Simulation summary

formula & symmetry & system & method & result & observed \\
\hline
trigonal PbSi$_{2}$C$_{3}$ & P3m1 & - & GGA-PBEsol & lattice constant a 3.284 Å; lattice constant c 8.167 Å; density 6.516 g/cm³; mean distance to the nearest neighbour 1.928 Å; shortest distance from C to its first shell of neighbours 1.834 Å; longest distance from C to its first shell of neighbours 1.989 Å & - \\
tetragonal Cu$_{2}$AuAsS$_{4}$ & P$\bar{4}$2m & - & GGA-PBEsol & lattice constant a 5.404 Å; lattice constant c 5.246 Å; density 5.715 g/cm³; mean distance to the nearest neighbour 2.293 Å & - \\
orthorhombic Zr$_{2}$SrBaO$_{6}$ & Imm2 & at 16 GPa & r²SCAN & lattice constant a 5.714 Å; lattice constant b 8.036 Å; lattice constant c 5.775 Å; density 6.305 g/cm³; mean distance to the nearest neighbour 2.140 Å; shortest distance from Sr to its first shell of neighbours 2.455 Å & - \\
rhombohedral Ga$_{2}$InScO$_{6}$ & R3 & +2% uniaxial strain along [1-100] & GGA-PBEsol & lattice constant a 5.288 Å; lattice constant c 13.72 Å; density 6.013 g/cm³; mean distance to the nearest neighbour 1.970 Å; shortest distance from In to its first shell of neighbours 2.106 Å; longest distance from In to its first shell of neighbours 2.275 Å & - \\
hexagonal W$_{3}$VSm$_{2}$ & P6$_{3}$/mmc & - & GGA-PBE & lattice constant a 5.522 Å; lattice constant c 9.124 Å & - \\
monoclinic Cd$_{4}$Se$_{3}$Te & Cm & - & LDA & lattice constant a 16.02 Å; lattice constant b 4.335 Å; lattice constant c 7.485 Å; density 5.884 g/cm³; mean distance to the nearest neighbour 2.632 Å; β of the conventional cell 117.8 ° & - \\
tetragonal YMgKN$_{2}$ & P$\bar{4}$m2 & at 2 GPa & GGA-PBEsol & lattice constant a 4.070 Å; lattice constant c 6.104 Å; density 2.962 g/cm³; mean distance to the nearest neighbour 2.370 Å; shortest distance from Mg to its first shell of neighbours 2.220 Å; longest distance from Mg to its first shell of neighbours 2.220 Å & - \\
PtPdF8 & C2 & -0.5% uniaxial strain along [100] & GGA-PBE & lattice constant a 9.442 Å; lattice constant b 6.050 Å; lattice constant c 6.706 Å; density 5.521 g/cm³; mean distance to the nearest neighbour 1.928 Å; shortest distance from Pt to its first shell of neighbours 1.892 Å & - \\
rhombohedral Zn$_{2}$SeTe & R3m & - & GGA-PBEsol & lattice constant a 4.145 Å; lattice constant c 20.29 Å; density 5.567 g/cm³; mean distance to the nearest neighbour 2.490 Å & - \\
monoclinic Ge$_{3}$Si$_{13}$ & Cm & -1% uniaxial strain along [100] & GGA-PBE & lattice constant a 25.37 Å; lattice constant b 3.915 Å; lattice constant c 6.773 Å; density 2.889 g/cm³; mean distance to the nearest neighbour 2.372 Å; shortest distance from Si to its first shell of neighbours 2.359 Å & - \\
tetragonal SnTiPb$_{2}$O$_{6}$ & P4/mmm & - & GGA-PBE & lattice constant a 4.058 Å; lattice constant c 8.055 Å; density 8.475 g/cm³; mean distance to the nearest neighbour 2.155 Å & - \\
WSeTe & P-6m2 & +0.5% biaxial strain in the (0001) plane & rev-vdW-DF2 & lattice constant a 3.432 Å; lattice constant c 13.59 Å; density 9.357 g/cm³; mean distance to the nearest neighbour 2.647 Å; shortest distance from Se to its first shell of neighbours 2.573 Å; longest distance from Se to its first shell of neighbours 2.573 Å & - \\
Na3As-type lithium phosphide & - & - & GGA-PBE & lattice constant a 4.246 Å; lattice constant c 7.584 Å; density 1.453 g/cm³; mean distance to the nearest neighbour 2.485 Å; shortest distance from Li to its first shell of neighbours 2.451 Å; longest distance from Li to its first shell of neighbours 2.762 Å & a = 4.254 Å (293 K, powder X-ray diffraction), density 1.44 g/cm³ (hexagonal, calculated from X-ray cell) \\
orthorhombic Pt$_{3}$Ru$_{5}$ & Pmm2 & +1% uniaxial strain along [100] & GGA-PBE & lattice constant a 2.782 Å; lattice constant b 4.371 Å; lattice constant c 9.562 Å; density 15.57 g/cm³; mean distance to the nearest neighbour 2.687 Å; shortest distance from Pt to its first shell of neighbours 2.683 Å & - \\
monoclinic SnPbBr$_{2}$I$_{2}$ & Pm & +1.6% biaxial strain in the (001) plane & rev-vdW-DF2 & lattice constant a 7.813 Å; lattice constant b 4.519 Å; lattice constant c 32.94 Å; density 5.279 g/cm³; mean distance to the nearest neighbour 3.095 Å; shortest distance from Sn to its first shell of neighbours 2.952 Å & - \\
monoclinic SnSiO$_{4}$ & C2 & +1% biaxial strain in the (010) plane & LDA & lattice constant a 5.215 Å; lattice constant b 9.186 Å; lattice constant c 8.783 Å; density 3.328 g/cm³; mean distance to the nearest neighbour 1.690 Å; shortest distance from Sn to its first shell of neighbours 1.903 Å & - \\
monoclinic CrSmLiO$_{4}$ & C2 & - & PBE+U & lattice constant a 5.392 Å; lattice constant b 5.354 Å; lattice constant c 11.74 Å; β of the conventional cell 93.00 ° & - \\
Zr3Sc & Pm-3m & - & GGA-PBE & lattice constant a 4.531 Å; density 5.688 g/cm³; mean distance to the nearest neighbour 3.204 Å; shortest distance from Sc to its first shell of neighbours 3.204 Å; longest distance from Sc to its first shell of neighbours 3.204 Å & - \\
tetragonal Ga$_{2}$Co$_{2}$La & P4/nmm & - & GGA-PBE & lattice constant a 4.203 Å; lattice constant c 9.842 Å & - \\
trigonal CuGe$_{2}$SnO$_{5}$ & P3m1 & -0.75% uniaxial strain along [1-100] & rev-vdW-DF2 & lattice constant a 3.159 Å; lattice constant c 15.25 Å; density 5.104 g/cm³; mean distance to the nearest neighbour 2.011 Å; shortest distance from Sn to its first shell of neighbours 2.090 Å; longest distance from Sn to its first shell of neighbours 2.117 Å & - \\
AgCu2Ge & F-43m & at 6 GPa & r²SCAN & lattice constant a 6.021 Å; density 9.361 g/cm³; mean distance to the nearest neighbour 2.607 Å & - \\
tetragonal bismuth oxyselenide & I4/mmm & - & GGA-PBEsol & lattice constant a 3.874 Å; lattice constant c 12.15 Å; density 9.633 g/cm³; mean distance to the nearest neighbour 2.504 Å; shortest distance from Bi to its first shell of neighbours 2.315 Å; longest distance from Bi to its first shell of neighbours 2.315 Å & a = 3.89 Å (body-centred tetragonal layered, X-ray diffraction) \\
hexagonal V$_{3}$Ga$_{3}$N$_{8}$ & P$\bar{6}$ & - & GGA-PBEsol & lattice constant a 8.137 Å; lattice constant c 3.136 Å; density 4.378 g/cm³; mean distance to the nearest neighbour 1.790 Å & - \\
ZrVPt2Si2 & Pmn21 & no spin & GGA-PBE & lattice constant a 3.844 Å; lattice constant b 6.464 Å; lattice constant c 7.444 Å; density 10.57 g/cm³; mean distance to the nearest neighbour 2.501 Å & - \\